Computed values

[DFT (PBEsol)] SrZn2Y (Fm-3m, cubic) (remark: without LO-TO splitting): ω_max(Γ) = 149 cm^-1
[PET-MAD-S 1.6 (machine-learned potential)] Al3PAsSb (P3m1, trigonal) (remark: without LO-TO splitting): ω_max(Γ) = 416 cm^-1
[DFT (PBEsol)] Mg2RuGa3 (R-3m), -3% biaxial strain in the (0001) plane (remark: without LO-TO splitting): ω_max(Γ) = 342 cm^-1
[DFT (PBEsol)] PdCuO2 (R-3m, rhombohedral) (remark: without LO-TO splitting): ω_max(Γ) = 597 cm^-1
[DFT (r2SCAN)] SrGeF (R-3m) (remark: without LO-TO splitting): ω_max(Γ) = 281 cm^-1
[DFT (r2SCAN)] LaNi (R-3m, rhombohedral) (remark: without LO-TO splitting): ω_max(Γ) = 238 cm^-1
[MACE-MPA-0 (machine-learned potential)] ε-Ag3Sn (Pmmn, orthorhombic), -2% biaxial strain in the (001) plane (remark: without LO-TO splitting): ω_max(Γ) = 142 cm^-1
[DFT (PBEsol)] MgAg4Sn (F-43m, cubic) (remark: without LO-TO splitting): ω_max(Γ) = 262 cm^-1
[DFT (PBEsol)] cubic InN, -1.2% biaxial strain in the (001) plane (remark: without LO-TO splitting): ω_max(Γ) = 466 cm^-1 [expt.: InN (F-43m): highest zone-centre phonon 457 cm⁻¹ (film, Raman scattering)]
[hybrid DFT (HSE06)] Cd2CoSn (P63/mmc, hexagonal) (remark: without LO-TO splitting): ω_max(Γ) = 214 cm^-1
[DFT (r2SCAN)] Cs3TaO2S2 (Imm2, orthorhombic), on the lattice of Cs3VO2S2 (remark: doubtful: it relaxed to a cell whose proportions differ from the given one's by over 8%; without LO-TO splitting): ω_max(Γ) = 854 cm^-1
[DFT (PBEsol)] zincblende CdTe, +3% uniaxial strain along [110] (remark: without LO-TO splitting): ω_max(Γ) = 141 cm^-1 [expt.: unstrained CdTe (F-43m): highest zone-centre phonon 141 cm⁻¹ (Raman scattering)]
[PET-OMat-S (machine-learned potential)] Sc2In2YN5 (C2/m) (remark: without LO-TO splitting): ω_max(Γ) = 555 cm^-1
[DFT (r2SCAN)] PdTe5 (P2/m) (remark: without LO-TO splitting): ω_max(Γ) = 176 cm^-1
[MACE-MPA-0 (machine-learned potential)] TaVC2 (Pmmn, orthorhombic) (remark: without LO-TO splitting): ω_max(Γ) = 651 cm^-1
[HSE06+D3] Mg2Al2S2Se3 (P-3m1, trigonal) (remark: without LO-TO splitting): ω_max(Γ) = 583 cm^-1
[EAM (force field)] Pt2Cu5Ni (I4/mmm, tetragonal), -2% biaxial strain in the (100) plane (remark: without LO-TO splitting): ω_max(Γ) = 302 cm^-1
[DFT (PBEsol)] Nb2Ga (I4/mmm, tetragonal) (remark: without LO-TO splitting): ω_max(Γ) = 212 cm^-1
[DFT (PBEsol)] Zr5In (P-62m, hexagonal) (remark: without LO-TO splitting): ω_max(Γ) = 182 cm^-1
[DFT (r2SCAN)] LuBiO2S (P3m1) (remark: without LO-TO splitting): ω_max(Γ) = 459 cm^-1
[hybrid DFT (HSE06)] SrCaZnAs2 (Cmc21, orthorhombic), +1.6% biaxial strain in the (100) plane (remark: without LO-TO splitting): ω_max(Γ) = 247 cm^-1
[r2SCAN+D3(BJ)] chalcopyrite LiInTe2 (I-42d), +2.4% biaxial strain in the (110) plane (remark: without LO-TO splitting): ω_max(Γ) = 317 cm^-1
[DFT (r2SCAN)] BeAu2Br4 (I-42m, tetragonal) (remark: without LO-TO splitting): ω_max(Γ) = 466 cm^-1
[rigid-ion Morse (force field)] TiGeO4 (I-4m2, tetragonal), -1.2% biaxial strain in the (110) plane (remark: without LO-TO splitting): ω_max(Γ) = 836 cm^-1